First-principles data

PbGe5C6 [P3m1, no. 156] by GFN1-xTB (tight binding) (remark: without LO-TO splitting) => highest zone-center phonon 768 cm⁻¹
Pb2Cs2Cl3Br3 [Cm, no. 8] by DFT-LDA => hole mass (harmonic mean over directions) 0.190 m_e
SnHgS2 [P-6m2, no. 187] by rev-vdW-DF2 => formation energy -0.15 eV per atom
ZrPbSrBaO6 [F-43m, no. 216] by GGA-PBEsol => electron effective mass 0.37 electron masses
Bi2TiFeO6 [Amm2] by MACE-MPA-0 (machine-learned potential) (remark: doubtful: it relaxed to a cell whose proportions differ from the given one's by over 8%) => volume 16.0 Å³ per atom
BaCaTi2O6 [Amm2] by revPBE => volume 13.6 Å³ per atom
WNb [Pm-3m, no. 221] by SCAN => volume 16.6 Å³ per atom
Zr2SnBaO6 [P4/mmm, no. 123] by GGA-PBEsol => volume 14.4 Å³ per atom
4H-Ge, +1.5% isotropic strain within the (10-10) plane by GFN1-xTB (tight binding) => volume 24.8 Å³ per atom; vs experimental value: unstrained Ge (Fd-3m): volume 22.64 Å³/atom (298 K, diffraction)
ordered PbSe0.5Te0.5 [R-3m, no. 166] by revPBE => calculated smallest direct gap 0.692 eV; vs experimental value: PbSe0.5Te0.5 (alloy, Fm-3m): band gap 0.3 eV (300 K, optical gap)
Pb2Si4As3P3, sheet by GGA-PBE => mean distance to the nearest neighbour 2.390 Å, height between the outermost atoms 5.093 Å, lattice constant a 3.769 Å, lattice constant b 22.63 Å, mean distance from the Pb site to its 4 nearest neighbours 2.658 Å
Mn2Ba3O8 [R-3m, no. 166] by r²SCAN => formation energy -2.59 eV per atom
Al2Ga2Ce [I4/mmm, no. 139] by GGA-PBE => formation energy -0.43 eV per atom
spinel Mn2ZnO4 by GGA-PBEsol => density 5.326 g/cm³, mean distance to the nearest neighbour 1.922 Å, lattice constant a 5.687 Å, lattice constant c 9.225 Å, mean distance from the Mn site to its 6 nearest neighbours 2.033 Å; vs experimental value: density 5.252 g/cm³ (hetaerolite, X-ray density), a = 5.75, c = 9.17 Å (hetaerolite)
Ni6Fe5Mn [P4/mmm, no. 123] by DFT-LDA => magnetic moment 1.33 μB per atom
ZnSe [P4/nmm, no. 129] by GW (G0W0@LDA) => calculated band gap 2.36 eV; vs experimental value: ZnSe (F-43m): band gap 2.7 eV (p-type)
SnCoLi2S4 [Fmm2, no. 42] by GGA-PBEsol => formation energy -0.70 eV per atom
MoZrNb2O8 [Pmm2, no. 25], under uniaxial strain of +3% in the [010] direction, other dimensions fixed by GGA-PBE => density of states within about 0.4 eV of the Fermi level 0.801 states/eV per atom
InScLuN3 [Imm2, no. 44] by DFT-LDA (remark: doubtful: it includes the strain energy of another functional's geometry) => formation energy -1.44 eV per atom
YGdN2 [P-6m2, no. 187] by PET-OMat-S (machine-learned potential) => elastic constant C44 82.28 GPa
Ni4Mn [R-3m, no. 166] by MACE-MPA-0 (machine-learned potential) => volume 11.1 Å³ per atom
SbGaPAs [Pm, no. 6] by GGA-PBE => mean distance from the Sb site to its 4 nearest neighbours 2.775 Å
InCu2GaO4 [P2/m, no. 10] by LAK => electron effective mass 0.48 electron masses
SnS2 [P42/mnm, no. 136] by MACE-MPA-0 (machine-learned potential) (remark: doubtful: it includes the strain energy of another functional's geometry) => formation energy -0.18 eV per atom; vs experimental value: SnS2 (berndtite, P-3m1): formation enthalpy -153.6 kJ/mol (298 K)
Mo3Ti3Hf2N8 [Pm, no. 6], pressurized to 5 GPa by SevenNet-l3i5 (machine-learned potential) => volume 10.5 Å³ per atom
Si2CGe [Cm, no. 8], applied [010]–[001] shear of +3.6% by GFN1-xTB (tight binding) => density of states within about 0.2 eV of the Fermi level 0.053 states/eV per atom, energy relative to the unstrained cell 4.575 meV/atom, shear stress 2.501 GPa
SiO2 [P6222], +1% uniaxial strain along [0001] by vdW-DF2 => lowest optical phonon at the zone centre (negative if imaginary) -72.24 cm⁻¹
hcp Co [P63/mmc, no. 194] by GGA-PBEsol => magnetic moment 1.60 μB per atom; vs experimental value: saturation moment per atom 1.7 μB (0 K)
ordered Na0.5Li0.5S [P3m1, no. 156], P3m1 configuration, 75% heteroatomic pairs by GGA-PBE => volume 19.8 Å³ per atom
AlIn3O6 [R3], +1.6% biaxial strain in the (0001) plane, other dimensions held by HSE03 => calculated band gap 2.64 eV
NbWCo4 [P-6m2] by r²SCAN => volume 12.1 Å³ per atom
ordered Ge0.75Si0.25 [P63mc, no. 186], -2.4% (0001) biaxial strain, out-of-plane dimension fixed by MACE-MPA-0 (machine-learned potential) (remark: without LO-TO splitting) => highest zone-center phonon 370 cm⁻¹